DFT results

GGA-PBEsol run on RhAg₂Zn₄ intermetallic (No. 139) finished: density of states N(E) averaged over approximately E_F ± 0.2 eV = 0.303 states/eV per atom, polycrystalline shear modulus in the Voigt-Reuss-Hill approximation = 50.84 GPa, Hill Young's modulus E_H = 133.9 GPa, C11 = 205.6 GPa, C12 = 55.33 GPa, C13 = 103.6 GPa
LDA run on YZrAl₄ intermetallic (No. 216) finished: density of states N(E) averaged over approximately E_F ± 0.2 eV = 0.352 states/eV per atom
DSH run on TaO₂H (No. 160) finished: computed minimum vertical band gap = 5.901 eV
LDA run on Zr2WMo (P4mm) (remark: doubtful) finished: average electron speed at the Fermi level = 4.286 10⁵ m/s
GGA-PBEsol run on rock-salt InN (No. 225), -1% axial strain in the [111] direction (remark: without LO-TO splitting) finished: top zone-centre optical mode = 278 cm-1 [lab value: InN (F-43m): highest zone-centre phonon = 457 cm⁻¹ (film, Raman scattering)]
r2SCAN+D3(BJ) run on alpha-Ge finished: computed E_gap = 0.47 eV
GGA-PBEsol run on Al₆PAs₂Sb₃ (No. 156) finished: Debye temperature derived from elastic moduli = 327.3 K
r²SCAN run on LaPt₂Mg₂ intermetallic (No. 123) finished: heat of formation = -0.92 eV atom⁻¹
HISS run on C15 TaV₂ (No. 227), -1% axial strain in the [110] direction finished: lowest zone-centre optic mode frequency (negative when imaginary) = -86.13 cm-1
r²SCAN run on magnesium vanadium oxide MgV₂O₆ (No. 12) (remark: doubtful: this method may have relaxed the cell to another structure than the given one) finished: lattice constant a = 9.749 Å, lattice parameter b = 3.447 Å, unit-cell edge length c = 7.014 Å, theoretical density = 3.163 g/cm3, mean nearest-neighbour distance = 1.732 Å, ∠(a, c) of the conventional cell = 98.13 ° [lab value: a = 9.28, b = 3.501, c = 6.731 Å (powder, X-ray diffraction, on the paper's own axes)]
MACE-MPA-0 (machine-learned potential) run on NaSbS (P21/m) finished: heat of formation = -0.61 eV atom⁻¹
HSE run on CsCu₃SSe (No. 156) finished: C13 = 10.13 GPa, C33 = 16.36 GPa, C44 = 10.05 GPa, isotropic Poisson ratio (VRH) = 0.285, longitudinal acoustic velocity (polycrystalline average) = 2.377 km/s, polycrystalline transverse sound velocity = 1.303 km/s
mBJ run on potassium scandium sulfide KScS₂ (No. 164) finished: electron band mass = 1.02 m₀
HSE run on ZrPt₂ intermetallic (No. 139) finished: density of states N(E) averaged over approximately E_F ± 0.2 eV = 0.398 states/eV per atom, average electron speed at the Fermi level = 4.607 10⁵ m/s
LDA run on KNa4Br5 (R-3m) finished: heat of formation = -1.91 eV atom⁻¹
r2SCAN+rVV10 run on CaGe3S4 (Pm) (remark: doubtful: this method may have relaxed the cell to another structure than the given one) finished: heat of formation = -0.84 eV atom⁻¹